Computed values

Ru(PF3)3* dissociation to Ru(PF3)2* + PF3* on RuAl(100)-Al by optB88-vdW//rev-vdW-DF2 (remark: this method puts whole depositions too far uphill; an adsorbate has partly split) -> reaction energy (each species adsorbed separately) -0.32 eV
benzotriazole adsorbed on bare Ir(111), coverage 0.98 × 10¹⁴ cm⁻², molecular state by vdW-DF2 -> shortest bond from adsorbate C to surface Ir 2.28 Å
HexSH adsorbed on bare RuO2(110), coverage 0.85 × 10¹⁴ cm⁻², molecular state by r²SCAN+rVV10 (remark: the slab's magnetism is unchecked; the slab's magnetism is probably much exaggerated; at best metastable, as a reacted form is lower in r2SCAN+rVV10) -> deformation energy of the surface 0.17 eV, deformation energy of the adsorbate 0.30 eV, interaction energy of the deformed adsorbate and surface -3.03 eV, nonlocal dispersion term of the adsorption energy -0.80 eV
nickel silicide NiSi (space group Pnma, #62), interstitial sulfur diffusion, S on the Ni site with that atom kicked out in the ground state, along the fastest diffusion direction, [010], at 1 bar S2, assuming a dilute solution and no compound formation by RPBE + harmonic transition-state theory on rescaled r²SCAN geometries and vibrations (remark: not checked against measurements; the small cell strains the saddle, raising its energy; the barrier within one plane is at rougher settings; one saddle of the network is mostly a move of host atoms, with an assumed prefactor; an unconverged hop may be higher; a lower path may have been missed) -> log10 of the permeability in atoms/(m s) (100 °C) -39.0, log10 of the permeability in atoms/(m s) (400 °C) -14.2, log10 of the permeability in atoms/(m s) (800 °C) -2.6
calcium indium nitride Ca4In2N (space group I4_1/amd, #141) by r2SCAN -> lattice constant a 4.905 Å, lattice constant c 28.940 Å; vs measured: a = 4.911, c = 29.077 Å (powder diffraction)
indium gallium zinc oxide InGaZnO4 (space group P2/m, #10), vacant oxygen site adjacent to substitutional nitrogen on the oxygen site (Va_O–N_O), ordered cations, O-site coordination 2 Ga + 2 Zn (2.03 Å mean) and 3 In + 1 Zn (2.12 Å mean), magnetic moment 1 μB at charge +2 and 0 μB at charge +1, metastable structure in charge state +1 by HISS (remark: the pair isn't bound at some charges; such values missed their lab check) -> vertical emission energy if radiative (electron capture at charge +2) 0.70 eV, vertical photoionization energy (electron release from charge +1) 3.15 eV, vertical emission energy if radiative (hole capture at charge +1) 0.90 eV, vertical photoionization energy (hole release from charge +2) 3.34 eV
OH-terminated amorphous Al2O3 (7.2 OH nm⁻²), reaction O-[C4H12NSi]* + Mo(NMe2)4 → O-Mo(NMe2)3* + [C4H12NSi]NMe2 (Mo(NMe2)4 = tetrakis(dimethylamido)molybdenum) at a full inhibitor layer of bis(dimethylamino)dimethylsilane (bound by SiMe2(NMe2)2 + H* → SiC4H12N* + C2H7N; 1.8 per nm²), less one molecule per cell,, at a gas pressure of 10 Pa, in a 1.11 nm² simulation cell by transition-state theory on r²SCAN+rVV10 (remark: not checked against measurements; from a constrained structure, not a true saddle; its electronic state is in doubt; one patch of a glass that a learned potential made; the slab has a lower form; the true top may be higher; with estimated vibrations) -> log10 of the prefactor of the reaction from the adsorbed state in s⁻¹ (250 °C) 13.6, log10 of the rate constant of the reaction from the adsorbed state in s⁻¹ (250 °C) -10.4
AlB2-type ScB2 (space group P6/mmm), r2SCAN structure by LAK + Boltzmann transport with a constant relaxation time (remark: the same calculation in r2SCAN missed its lab check on Hall coefficients for a constant mean free path; a component's sign depends on the scattering that is assumed) -> ordinary weak-field Hall coefficient at 295 K (negative if electron-like) (field along a) 0.922 ×10⁻¹⁰ m³/C, ordinary weak-field Hall coefficient at 295 K (negative if electron-like) (field along c) 0.218 ×10⁻¹⁰ m³/C, ordinary weak-field Hall coefficient at 295 K (negative if electron-like) (averaged over directions) 0.687 ×10⁻¹⁰ m³/C
amorphous HfO2 with 6.7 OH per nm², reaction O-H* + HfCp(NMe2)3 → O-Hf(C5H5)(NMe2)2* + HNMe2 (HfCp(NMe2)3 = (cyclopentadienyl)tris(dimethylamido)hafnium) at a full inhibitor layer of CF3COOH (bound by CF3COOH + OH* → C2O2F3* + H2O; 4.2 per nm²), 1.19 nm² cell, gas at 10 Pa by transition-state theory on HSE06-D3(BJ)//r²SCAN+rVV10 (remark: not checked against measurements; an unconfirmed saddle; one patch of a glass that a learned potential made; with estimated vibrations) -> Arrhenius activation energy of the reaction from the adsorbed state (250 °C) 1.64 eV, log10 of the rate constant of the reaction from the adsorbed state in s⁻¹ (250 °C) -5.2, log10 of the reaction probability per collision (250 °C) -19.7
elementary step OCHNCHO* + O* → OCHNCO* + OH* on Cu(111) by optB88-vdW//rev-vdW-DF2 (remark: not checked against measurements) -> reaction energy (each species adsorbed separately) 0.43 eV
wurtzite AlN (space group P6_3mc, #186), substitutional titanium on the aluminum site (Ti_Al), charge state +1, free-carrier scattering neglected, defect concentration 1 × 10²⁰ cm⁻³, directionally averaged by r²SCAN + T-matrix and Boltzmann transport (remark: this method missed its lab check on dopants that give free carriers; the defect's scattering is probably a little low) -> lattice thermal conductivity at 200 K 378 W/(m K), lattice thermal conductivity at 400 K 164 W/(m K), lattice thermal conductivity at 600 K 107 W/(m K)
amorphous In-Zn mixed oxide with a molar In-to-Zn ratio of 1:1, O atom (bonded to 1 In and 3 Zn at 1.92 to 2.16 Å), sample 1, generated by quenching, no defect introduced by LAK on r²SCAN geometries (remark: such values missed their lab check; a learned potential made the glass) -> quadrupole coupling C_Q of ¹⁷O 2.20 MHz
amorphous 4:2:3 indium-gallium-zinc oxide, In atom (neighbours O at 2.05, 2.07, 2.13 and 2.14 Å; H at 2.00 Å; nearest metal In at 3.30 Å; 2.0 Å from the defect) at interstitial H (charge -1; as H on metal; nearest metals In at 2.0 Å, In at 2.0 Å, In at 2.3 Å, Zn at 3.0 Å and Zn at 3.0 Å) by LAK ΔSCF on r²SCAN geometries (remark: not checked against measurements; a learned potential made the glass; usually not the lowest form at this charge; includes a lasting rearrangement of the glass; without the cell's charged background, about 0.2 eV higher per unit of positive charge) -> core-level In 3d binding-energy shift (relative to its element's mean in the defect-free film) -0.14 eV
H loss from adsorbed Mo(NH)I2 to give MoNI2* and H* on β-Mo2N(001) with Mo/N termination by harmonic transition-state theory on RPBE//rev-vdW-DF2 -> log10 of the backward rate constant in s⁻¹ (300 °C, per site at unit coverages) 1.2
wurtzite CdS (space group P6_3mc, #186), substitutional sodium on the cadmium site (Na_Cd) by r²SCAN+rVV10 -> unpaired electrons (charge +1) 0.0, unpaired electrons (charge 0) 1, unpaired electrons (charge -1) 0.0
cobalt silicide CoSi2, B step edge (close-packed, triangular microfacet) on the (111) face, C1 (fluorite) structure, non-reconstructed stepped (110) surface, whole Si-Co-Si sandwich outermost, one-layer steps between 4.3 Å terraces, energetically second most favourable edge in PBEsol halfway between the chemical potential limits, edge coordination down to 3 at Si, surplus of 1 Si per step period over crystal and terraces by r²SCAN+rVV10 on rescaled PBEsol geometries (remark: such dipoles came out smaller than the few measured ones) -> step dipole moment per period (positive if it lowers the work function) 0.106 D
fluorine-on-oxygen substitutional defect in amorphous indium-gallium-zinc oxide (In:Ga:Zn molar ratio of 2:1:3) by DD-PBE0 (remark: a learned potential made the glass; not checked against measurements; the sites that gave a value needn't be typical) -> standard deviation over sites of the reaction energy of filling the O vacancy (from ½F2, charge +2 when empty and +1 when filled, Fermi level at the conduction band minimum) 0.45 eV
the reaction MoO2Br2(g) + CH3OH(g) → Mo(s) + HCHO(g) + O2(g) + 2 HBr(g) by ωB97M(2) with measured sublimation enthalpies (remark: the same calculation in ωB97M-V missed its lab check) -> reaction enthalpy at 298 K 5.90 eV
α-cristobalite SiO2(101) surface with a single-silanol density of 4.9 nm⁻², reaction O-GaMe2* + H2O → O-GaMe(OH)* + CH4 (co-reactant's ligand exchange; following O-H* + GaMe3 → O-GaMe2* + CH4; the grafted Ga is bonded to one O and one OH of the surface), A = 1.63 nm² per surface cell by transition-state theory on ωB97M-V//r²SCAN+rVV10 with a CCSD(T) cluster correction (remark: r2SCAN+rVV10 missed its lab check on barriers) -> log10 of the rate constant of crossing the barrier in s⁻¹ (from the adsorbed state, 400 °C) 1.6
CH2FCHF2⁻(g, loosely bound complex) → CHF2⁻(g) + CH2F(g), parent molecule: 1,1,2-trifluoroethane by ωB97M-V//ωB97X-D3(BJ) (remark: not checked against measurements; the ion is at best metastable) -> dissociation energy at 0 K 2.78 eV
Si(100)-(2×1) with coadsorbed OH and H (one pair per dimer, all OH along one edge of the dimer row), band of the Si-H stretch of SiH bonded to three Si (2 modes per cell) at the reacting site before the step O-H* + MoO2Cl2 → O-MoO2Cl* + HCl, in-plane cell area of 1.2 nm² by PBEsol (remark: not checked against measurements; rough, from few k-points) -> infrared intensity (per cell, summed over both in-plane directions) 39 km/mol
gas-phase dissociative ionization e⁻ + ZnMe(tBu) → Zn(tBu) + CH3⁺ + 2 e⁻ by PBE0-D3(BJ)//ωB97X-D3(BJ) (remark: not checked against measurements) -> thermochemical threshold energy at 0 K 12.83 eV
Si–O bond-breaking reaction in H2SO4-assisted aqueous hydrolysis of a low-k organosilicate, modeled by the Si(CH3)3-OSiH3 cluster, microsolvated by 3 additional H2O, c(preassociated etchant) = 1 mol/L, associative path by LC-ωPBE-D3(BJ)/SMD//B3LYP-D4 (remark: this method missed its lab check; the change with temperature is unreliable) -> log10 of the Eyring rate per bond in s⁻¹ (80 °C, 1 mol/L of preassociated etchant) -2.1, log10 of the Eyring rate per bond in s⁻¹ (160 °C, 1 mol/L of preassociated etchant) -0.9
the reaction NH3* + Cl* → NH2* + HCl* on Al/Ni-terminated NiAl(110) by rev-vdW-DF2 (remark: this method missed its lab check) -> activation barrier from the separately adsorbed reactants 1.44 eV
amorphous In-Ga-Zn oxide (In:Ga:Zn = 3:1:1), mean spectrum of 32 random O atoms, defect-free, 1 eV broadening, energy scale calibrated to ZnO's measured peak by r²SCAN with a full core hole (remark: not checked against measurements; a learned potential made the glass) -> peak cross-section of the O K-edge absorption (1st of 2 peaks) 0.91 Mb, peak cross-section of the O K-edge absorption (2nd of 2 peaks) 0.76 Mb
clean (0001) surface of ruthenium, reaction Hf(OtBu)4 → C16H35HfO4* + H* (by C-H scission; Hf(OtBu)4 = tetrakis(tert-butoxo)hafnium) at a full inhibitor layer of 3-hexyne (bound by hexyne → C6H9* + ½ H2; 3.2 per nm²), less one molecule per cell,, A = 1.57 nm² per cell by r²SCAN+rVV10 -> reacting C-H distance at the transition state 1.61 Å, reacting H-Ru distance at the transition state 1.75 Å, reacting C-Ru distance at the transition state 2.30 Å
gaseous InMe2(NEt2), name: (diethylamido)dimethylindium by ωB97X-D3(BJ) -> zero-point energy 5.724 eV
MoSi2 (space group I4/mmm), off-center O on Mo's site by LAK + defect scattering theory (remark: not checked against measurements; only the initial slope, as a whole at.% may add far less) -> residual resistivity in the dilute limit (averaged over directions) 84.6 μΩ cm per at.%
intermetallic Li3Pb (space group Fm-3m, #225), structure optimized with r2SCAN by PBEsol -> ballistic conductance per area (across the (001) plane) 0.578 ×10¹⁵ S/m², ballistic conductance per area (across the (110) plane) 0.586 ×10¹⁵ S/m², ballistic conductance per area (across the (111) plane) 0.591 ×10¹⁵ S/m²
pristine rhodium (111) substrate, surface Rh atom (bonded to 9 Rh, and to Si of the adsorbate; 0.1 Å above the adsorbate-free surface's top heavy atom) beside reacted SiMe2Cl2 (split into C2H6ClSi (on Rh) and Cl (on Rh)), surface coverage 1.01 nm⁻² by r²SCAN ΔSCF on r²SCAN+rVV10 geometries (remark: its lab check passed, but had no case like this; other products may be lower) -> core-level Rh 3d5/2 binding energy (from the Fermi level, calibrated to one measured line) 307.11 eV, core-level Rh 3d5/2 binding-energy shift (relative to the substrate's own line) -0.11 eV, initial-state part of the Rh 3d5/2 shift (relative to the substrate's own line) -0.43 eV, final-state (screening) part of the Rh 3d5/2 shift (relative to the substrate's own line) 0.32 eV
gas-phase reaction SiHCl3 + NH3 → SiHCl2(NH2) + HCl by transition-state theory on CCSD(T)//PBE0-D3(BJ) (remark: not checked against measurements; the barrier from the reactants' complex may be much higher) -> log10 of the rate per molecule in s⁻¹ under 100 Pa of the co-reactant (200 °C) -4.1, log10 of the rate per molecule in s⁻¹ under 100 Pa of the co-reactant (300 °C) -2.9, log10 of the rate per molecule in s⁻¹ under 100 Pa of the co-reactant (400 °C) -2.1
amorphous 1:3:6 indium-gallium-zinc oxide, O atom (neighbours Ga at 1.82 Å (which has 4 O), Zn at 1.90 Å (4 O), Ga at 2.06 Å (5 O)), quenched sample no. 3, free of defects, convolved with a 1 eV broadening function, energies calibrated on the observed peak of ZnO by LAK with a full core hole on r²SCAN geometries (remark: such values missed their lab check; a learned potential made the glass) -> onset of the O K-edge absorption (where the cross-section reaches 0.25 Mb) 531.78 eV, centroid of the O K-edge absorption (over 528 to 548 eV) 538.72 eV, peak energy of the O K-edge absorption (1st of 5 peaks) 533.8 eV, peak energy of the O K-edge absorption (2nd of 5 peaks) 537.3 eV, peak energy of the O K-edge absorption (3rd of 5 peaks) 539.5 eV, peak energy of the O K-edge absorption (4th of 5 peaks) 541.8 eV